Computed values

N12 predicts that Sc2ZrCo3 (P4/mmm) has a largest single-site spin moment (m_max) of 0.431 Bohr magnetons.
MACE-MPA-0 (machine-learned potential) predicts that tetragonal CsMg4PAs2 (P4/mmm) has a bulk elastic modulus of 21 GPa.
PBEsol gives tetragonal SrMnSb (P4/nmm) (at 4.5 GPa) a bulk elastic modulus of 68 GPa.
As measured, Ba2OTe (P4/nmm) has a volume of 31.49 Å³/atom (200 K, diffraction). HSE06 gives tetragonal Ba2OTe (P4/nmm) a mean atomic volume of 32.1 Å³ per atom.
MACE-MPA-0 (machine-learned potential) gives rhombohedral SmAg2Zn (R-3m) (remark: doubtful: it relaxed to a cell whose proportions differ from the given one's by over 8%) an enthalpy of formation of -0.24 eV per atom.
r2SCAN predicts that cubic NbCoNiAl (F-43m) (remark: doubtful) has a largest single-site spin moment (m_max) of 1.410 Bohr magnetons.
LDA gives Ta2Ni2AlIn (P-4m2) (on the lattice of Ta2Pt2AlIn) a bulk elastic modulus of 85 GPa.
HSE06 predicts that trigonal Pt2PdCo3 (P3m1) has a near-Fermi-level density of states (DOS, window half-width ≈ 0.2 eV) of 0.472 states/eV per atom, a spin polarization near the Fermi level of -45.59 % and a largest single-site spin moment (m_max) of 2.373 Bohr magnetons.
r²SCAN-L gives orthorhombic CuCoPtPd (Pmmm) (remark: doubtful) an avg. Fermi velocity vF of 3.180 10⁵ m/s.
PBEsol predicts that monoclinic Ti2Nb2Cr6CoNi (P2/m) has a near-Fermi-level density of states (DOS, window half-width ≈ 0.4 eV) of 1.238 states/eV per atom.
MS1 predicts that hexagonal Ni2SnSb (P-6m2) (+0.75% biaxial strain in the (11-20) plane) has a mean atomic volume of 16.8 Å³ per atom.
HSE06 predicts that trigonal ordered Mg0.5Zn1.5RhSi (P3m1) has a calculated bandgap of 0.00 eV.
vdW-DF-cx predicts that orthorhombic ordered Nb0.5Ta0.5 (Cmmm) (on the lattice of NbMo) has a near-Fermi-level density of states (DOS, window half-width ≈ 0.2 eV) of 1.321 states/eV per atom and an avg. Fermi velocity vF of 5.674 10⁵ m/s.
mBJ predicts that monoclinic ordered In0.8Al0.2N (Cm) has a calculated minimum direct band gap of 1.139 eV.
PBEsol predicts that rhombohedral ordered Ga0.2In0.6Al0.2N (R3m) (-1.5% uniaxial strain along [11-20]) has an E(ε) − E(0) of 1.763 meV atom⁻¹ and a σ (uniaxial, tension positive) of -2.781 GPa.
r2SCAN predicts that orthorhombic InAl2P3 (Imm2) has a shear sound speed (polycrystalline) of 3.730 km/s and an elastic Debye temperature θD of 440.7 K.